| Crystal | Space group | Case | Theory | Remark | Result | experiment |
|---|---|---|---|---|---|---|
| NbSSe | - | two-dimensional structure | LDA | - | density of states within about 0.2 eV of the Fermi level 0.887 states/eV per atom | - |
| C49 Si2Zr | - | -0.5% biaxial strain parallel to (001) | LDA | - | density of states within about 0.2 eV of the Fermi level 0.217 states/eV per atom | - |
| VCr3B3C | Amm2 | +0.8% biaxial strain in the (001) plane | PBEsol | - | density of states within about 0.2 eV of the Fermi level 0.667 states/eV per atom; energy relative to the unstrained cell 1.840 meV/atom; mean in-plane stress, positive in tension 5.051 GPa | - |
| PPbSbZn2 | P4mm | at 3 gigapascals | PW91 | - | density of states within about 0.2 eV of the Fermi level 0.414 states/eV per atom | - |
| CrNbO4 | Cmmm | - | PBEsol | - | density of states within about 0.2 eV of the Fermi level 0.195 states/eV per atom; spin polarisation near the Fermi level 83.49 %; largest spin moment on one atom 2.677 μB | - |
| AsLaP2 | C2/m | -1.5% biaxial strain parallel to (010) | PBEsol | - | density of states within about 0.2 eV of the Fermi level 0.360 states/eV per atom; energy relative to the unstrained cell 4.032 meV/atom; mean in-plane stress, positive in tension -2.150 GPa | - |
| ordered Hf0.5Ti0.5GeSi | C2 | uniaxial [001] strain of +1.6%, laterally clamped | r2SCAN | - | density of states within about 0.2 eV of the Fermi level 0.330 states/eV per atom; energy relative to the unstrained cell 3.990 meV/atom; uniaxial stress, positive in tension 5.088 GPa | - |
| CN4V5 | R-3m | at 9 gigapascals | PBEsol | - | density of states within about 0.2 eV of the Fermi level 0.700 states/eV per atom | - |
| L12 Ir3Zr | Pm-3m | +1% biaxial strain in (001), no Poisson relaxation | LDA | - | density of states within about 0.2 eV of the Fermi level 0.744 states/eV per atom; mean Fermi velocity 4.865 10⁵ m/s | - |
| Ti2SiGe | Pmmm | -0.5% biaxial strain in the (001) plane | PBE+SOC | - | density of states within about 0.2 eV of the Fermi level 0.606 states/eV per atom | - |
| NaSrTa2O6 (sodium strontium tantalum oxide) | Cmmm | - | LAK | - | density of states within about 0.2 eV of the Fermi level 0.187 states/eV per atom | - |
| MnFe2NiB2 (manganese iron nickel boride) | Fmm2 | +5.4% shear deformation between [100] and [010] | r2SCAN | - | density of states within about 0.2 eV of the Fermi level 0.549 states/eV per atom; spin polarisation near the Fermi level -10.74 %; largest spin moment on one atom 2.541 μB | - |
| NiSi2 | Fm-3m | +3% uniaxial strain along [001], other dimensions held | rSCAN | - | density of states within about 0.2 eV of the Fermi level 0.277 states/eV per atom; mean Fermi velocity 7.339 10⁵ m/s | - |
| Ti-Cr-Fe-Pt compound Ti4CrFe2Pt | R3m | - | PBEsol | doubtful | density of states within about 0.2 eV of the Fermi level 0.368 states/eV per atom | - |
| ThOs2B2 (thorium osmium boride) | Fddd | +1.5% biaxial strain parallel to (010) | r2SCAN | - | density of states within about 0.2 eV of the Fermi level 0.278 states/eV per atom; energy relative to the unstrained cell 8.013 meV/atom; mean in-plane stress, positive in tension 5.537 GPa | - |
| PtTiSi (platinum titanium silicide) | F-43m | - | revPBE | doubtful | density of states within about 0.2 eV of the Fermi level 0.959 states/eV per atom | - |
| Ag-Zn-Sn compound Ag6ZnSn | Pmm2 | at 5 gigapascals | PBEsol | - | density of states within about 0.2 eV of the Fermi level 0.314 states/eV per atom | - |
| PtPdSi4 (platinum palladium silicide) | R-3m | with the lattice vectors of PtPdNi4 | RPBE | - | density of states within about 0.2 eV of the Fermi level 0.370 states/eV per atom | - |
| Ta3MoSi4 (tantalum molybdenum silicide) | Pm | - | PBEsol | - | density of states within about 0.2 eV of the Fermi level 0.558 states/eV per atom | - |
| RhAuPb4 | I422 | - | PBEsol | - | density of states within about 0.2 eV of the Fermi level 0.517 states/eV per atom | - |
| MgCd2CoO4 | P3m1 | - | LDA | not the ground state | density of states within about 0.2 eV of the Fermi level 0.476 states/eV per atom; spin polarisation near the Fermi level -83.41 %; largest spin moment on one atom 2.523 μB | - |
| ordered NiAs0.5Sb0.5 | P-6m2 | at 4 gigapascals | PBEsol | - | density of states within about 0.2 eV of the Fermi level 0.489 states/eV per atom; mean Fermi velocity 6.058 10⁵ m/s | - |
| Al2SbCl | R-3m | - | PBEsol | - | density of states within about 0.2 eV of the Fermi level 0.560 states/eV per atom; mean Fermi velocity 5.012 10⁵ m/s | - |
| rock-salt VN | Fm-3m | - | PBE | - | density of states within about 0.2 eV of the Fermi level 0.861 states/eV per atom; mean Fermi velocity 4.359 10⁵ m/s; shear modulus (Hill average) 163.5 GPa; Young's modulus (Hill average) 418.4 GPa; elastic constant C11 619.5 GPa; elastic constant C12 164.7 GPa | shear modulus 142 GPa (NaCl type), Young's modulus 357 GPa (NaCl type); VN (Fm-3m): C12 135 GPa (film, line-focus acoustic microscopy); VN (cubic, Fm-3m): C11 530 GPa (epitaxial single-crystal film on MgO(001), 1.2 um thick, SAW velocity directional variation) |